Calculated properties

## LiAlH4 [I-4]
DFT (r2SCAN) results
volume: 15.4 Å³ per atom
experiment: LiAlH4 (P21/c): volume = 11.47 Å³/atom (diffraction)

## HfPbO₃ [I4cm]
hybrid DFT (HSE06) results
volume: 14.2 Å³ per atom
experiment: HfPbO3 (Pbam): volume = 14.12 Å³/atom (diffraction)

## ZnLiAs [Pnma]
HSE06+D3 results
volume: 15.9 Å³ per atom

## SrAlSi2 [P-3m1]
DFT (r2SCAN) results
volume: 22.9 Å³ per atom